Sn2In2STe4 (P-3m1) | r²SCAN+rVV10 | volume 30.0 Å³ per atom
WO3 (Pbcm), -0.75% uniaxial strain along [100] | PBEsol | volume 13.9 Å³ per atom [experimental value: unstrained WO3 (P21/c): volume = 13.22 Å³/atom (diffraction)]